Q: What does HISS give for Ge1 Ru1 [P6/mmm, hexagonal] (on the lattice of FeGe)?
A: The magnetic moment is 0.56 Bohr magnetons per atom.

Task: estimate the HSE06 result for Al1 B3 P3 Sb1 [Cm, monoclinic].
Answer: calculated Eg 0.92 eV

Task: estimate the HSE06+D3(BJ) result for La2SeO5 [Aem2].
Answer: calculated Eg^dir 5.039 eV

Task: estimate the AM05 result for Ni [Pm-3n].
Answer: D(E) averaged from about 0.2 eV below to about 0.2 eV above EF 2.001 states/eV per atom, degree of spin polarisation around EF -81.98 % and largest local magnetic moment (spin contribution) 0.656 μ_B
Measurements on Ni (Fm-3m) find an ordered moment of 0.62 μB (for Ni, neutron scattering).